First-principles data

Task: estimate the DFT-PBE result for SnSi<sub>5</sub> in I-4m2.
Answer: conduction-band effective mass 0.29 m_0

Task: estimate the MACE-MPA-0 (machine-learned potential) result for sphalerite-type CdTe (pressurized to 6 GPa).
Answer: V/N 32.4 Å^3/atom
Experiment gives CdTe (F-43m) at ambient pressure a volume of 34.01 Å³/atom (diffraction).

Q: What does DFT-r2SCAN give for GeSi<sub>3</sub> in P-4m2 ((110) in-plane biaxial strain of +3.6%) (remark: doubtful: the gap is so narrow that the bands may be crossed or inverted)?
A: The calculated bandgap energy is 0.14 eV.

Q: What does DFT-r2SCAN give for AlNb<sub>2</sub>Ti in P4/mmm?
A: The product of resistivity and electron mean free path along the c direction is 10.18 10⁻¹⁶ Ω m².

Q: What does DFT-PBEsol give for Cd<sub>2</sub>ZnBa<sub>3</sub> in P-3m1?
A: The density of states N(E) averaged over approximately E<sub>F</sub> ± 0.4 eV is 0.820 states/eV per atom, the mixing energy relative to BaCd and BaZn in the Pm-3m structure is 5.773 meV/atom, the Voigt–Reuss–Hill shear modulus is 15.19 GPa, the E<sub>VRH</sub> is 37.69 GPa, the highest phonon frequency at q = 0 for the cell used in the calculation is 95.25 1/cm and the VRH Poisson's ratio is 0.241.

Task: estimate the HSE06@PBE result for LaKS<sub>2</sub> in R-3m ((0001) in-plane biaxial strain of +3%).
Answer: calculated bandgap energy 3.68 eV
Experiment gives LaKS2 (R-3m) a band gap of 3.82 eV (doped, band edge in photoluminescence excitation).

Task: estimate the DFT-r2SCAN result for AlB2-type ScB<sub>2</sub> ([11-20]–[1-100] shear strain: +0.75%).
Answer: λ<sub>ep</sub> 0.319 and electronic mean free path ℓ at 300 K 13.47 nm

Task: estimate the PET-OMat-S (machine-learned potential) result for SnCuLi<sub>2</sub> in F-43m.
Answer: formation energy from the elements -0.34 eV/atom

Q: What does DFT (LDA) give for B2 RhAl in Pm-3m (at 3 GPa)?
A: The V/N is 12.7 Å^3/atom.

Q: What does DFT-PBE give for BAlP<sub>2</sub> in P-4m2?
A: The conduction-band effective mass is 0.36 m_0.

Q: What does RPBE give for CuAu-ordered GaAlAs2 in P-4m2 (+1.2% biaxial strain in the (110) plane)?
A: The strain energy is 2.345 meV/atom and the mean biaxial stress (tension positive) is 1.204 GPa.

Q: What does HSE06@PBE give for Hf<sub>2</sub>N<sub>2</sub>S in P-3m1 (pressurized to 9 GPa)?
A: The calculated lowest direct bandgap is 2.996 eV.

Task: estimate the optB88-vdW result for GaYN<sub>2</sub> in P-4m2.
Answer: lowest Γ-point phonon frequency excluding acoustic modes (imaginary reported as negative) 155.5 1/cm

Q: What does PET-OMat-S+D3(BJ) (machine-learned potential) give for B<sub>2</sub>AsSb in R3m (uniaxial ε_[0001] = +3%, ε<sub>⊥</sub> = 0)?
A: The strain energy is 11.08 meV/atom and the σ (uniaxial, tension positive) is 7.463 GPa.

Q: What does DFT-PBEsol give for Nb<sub>2</sub>LiNaO<sub>6</sub> in R3?
A: The theoretical density is 4.352 g/cm3, the average nearest-neighbor distance is 1.962 Å, the a is 5.273 Å, the length of lattice vector c is 14.82 Å, the average distance from Li to its 6 nearest neighbors is 2.239 Å and the average distance from Na to its 6 nearest neighbors is 2.358 Å.

Q: What does DFT-PBEsol give for Zn<sub>4</sub>Li<sub>4</sub>As<sub>3</sub>P in P-43m?
A: The conduction-band effective mass is 0.08 m_0.

Task: estimate the DFT-PBEsol result for hcp Pb in P6<sub>3</sub>/mmc.
Answer: calculated bandgap energy 0.00 eV
As measured, Pb (Fm-3m) has a band gap of 0 eV (a metal, no gap).

Task: estimate the DFT-r2SCAN result for Au in Fm-3m.
Answer: elastic Debye temperature θ<sub>D</sub> 129.5 K
As measured, it has a Debye temperature of 165 K (fcc, 0 K, calorimetric).

Task: estimate the DFT-PBEsol result for LiKSe in P4/nmm ((110) in-plane biaxial strain of -0.75%).
Answer: strain energy 0.717 meV/atom and mean biaxial stress (tension positive) -0.458 GPa

Task: estimate the DFT-PBE result for AlB2-type TiB<sub>2</sub> in P6/mmm (+2% biaxial (0001) strain at constant perpendicular cell length).
Answer: density of states N(E) averaged over approximately E<sub>F</sub> ± 0.2 eV 0.138 states/eV per atom, unscreened plasma energy averaged over polarisation directions 3.259 eV, intraband plasma frequency ω<sub>p</sub> (E ∥ ab) 3.325 eV, intraband plasma energy for polarisation parallel to the c axis 3.122 eV, bulk resistivity × MFP, directional mean 26.09 10⁻¹⁶ Ω m² and basal-plane ρλ 24.92 10⁻¹⁶ Ω m²

Task: estimate the PET-OMAD-S (machine-learned potential) result for YTaS4 in P2/c (remark: without LO-TO splitting).
Answer: highest optical phonon frequency at Γ 428 1/cm

Q: What does revTPSS give for Bi<sub>2</sub>YO<sub>4</sub>Cl in P4/mmm (remark: doubtful: it includes the strain energy of another functional's geometry)?
A: The formation energy from the elements is -2.09 eV/atom.

Q: What does DFT-PBE give for AlNaSi in P4/nmm (+2% biaxial (001) strain at constant perpendicular cell length)?
A: The calculated bandgap energy is 0.00 eV.
In experiments on unstrained AlNaSi (P4/nmm), the band gap is 0 eV (a metal, no gap).

Task: estimate the DFT-PBEsol result for KN<sub>3</sub> in R-3m.
Answer: V/N 20.2 Å^3/atom
Experimentally, KN3 (I4/mcm) has a volume of 16.62 Å³/atom (diffraction).